DFT results

r²SCAN predicts that orthorhombic Mg2GaAsN4 (#31) has a lattice thermal conductivity along the a axis at 300 K from the Boltzmann transport equation with r2SCAN of 66.88 W/(m K), a lattice thermal conductivity along the b axis at 300 K (BTE, r2SCAN) of 45.71 W/(m K), a lattice contribution to the c-axis thermal conductivity at 300 K from Boltzmann transport theory at the r2SCAN level of 65.05 W/(m K), a cutoff MFP giving half of the total lattice thermal conductivity at 300 K by the BTE with the r2SCAN meta-GGA of 283.5 nm, an isotopically pure average lattice thermal conductivity at 300 K (r2SCAN, BTE) of 61.33 W/(m K) and a four-phonon contribution to the total scattering rate of heat-carrying phonons at 300 K (BTE, r2SCAN) of 2.0 %. r²SCAN predicts that an orthorhombic La3Mg4Si4(1 2 1) slab (#71) has a WF of 3.38 eV. HSE06 predicts that Zn4Se3S (P-43m) has a computed minimum direct energy gap of 2.50 eV, a density ρ of 4.93 g/cm3 and an energy above the convex hull of competing phases of 8 meV/atom. the Boltzmann equation for a metal (on r2SCAN's electron-phonon coupling, with PBEsol's spin-orbit correction) predicts that tetragonal Ta2ReB2 (#127) has an electronic mean free path ℓ at T = 300 K from r²SCAN, with any spin–orbit coupling correction included of 6.8 nm, a ρph(300 K) of 26.18 micro-ohm cm, a r2SCAN square-wire resistivity ρ (w = 8 nm, T = 300 K, any SOC correction included) of 37.1 micro-ohm cm, a Drude relaxation time at 300 K (r2SCAN, with any spin-orbit correction) of 11.7 fs, a ratio of worst-direction to best-direction resistivity in r2SCAN, after any SOC correction of 1.36 and a phonon-limited resistivity at 300 K along the most conductive direction (r2SCAN, with any spin-orbit correction) of 21.59 micro-ohm cm. r²SCAN predicts that trigonal Ti6O (#163) has a mean atomic volume of 15.2 Å³ per atom. When it is measured, the volume is 15.49 Å³/atom (diffraction). HSE06 gives cubic RhSbSe (#198) a computed minimum direct energy gap of 1.54 eV. r2SCANh gives hexagonal Ca2CuBe2P3 (#194) a computed VBM–CBM gap of 0.46 eV. r²SCAN gives Th6NiC4 (Cmcm) a density ρ of 10.79 g/cm3, an energy above the convex hull of competing phases of 13 meV/atom, a crystal binding energy relative to isolated atoms of 6.82 eV per atom and a DOS(EF) of 0.75 per eV per atom. Boltzmann equation in r2SCAN+U, with Na's mass set to 133 predicts that triclinic Na2Cu5Si4O14 (#2) (temperature: 300, mass of: Na, mass: 133.0) has a r2SCAN+U BTE mode-averaged phonon linewidth normalized by frequency at 300 K with mass substitution on one element of 2.14 %, a fraction of κL due to wave-like tunneling at 300 K from the r2SCAN+U Boltzmann transport equation with one element's atomic mass altered of 13.70 %, a four-phonon scattering fraction for heat-carrying phonons at 300 K (BTE, r2SCAN+U, one element's mass changed) of 10.1 % and a phonon mean free path at 50% cumulative lattice thermal conductivity at 300 K (BTE, r2SCAN+U, one element's mass changed) of 39.9 nm. r2SCAN+rVV10 gives tetragonal Ga4GeSb2Te (#82) a total magnetic moment per atom of 0.00 Bohr magnetons per atom. r²SCAN gives an orthorhombic Ti3CO2(0 1 0) slab (#70) a surface energy γ of 1.48 J/m^2. r²SCAN predicts that orthorhombic UTcC2 (#62) has a density ρ of 12.13 g/cm3, an energy above the convex hull of competing phases of -6 meV/atom, a crystal binding energy relative to isolated atoms of 7.01 eV per atom and a DOS(EF) of 0.50 per eV per atom.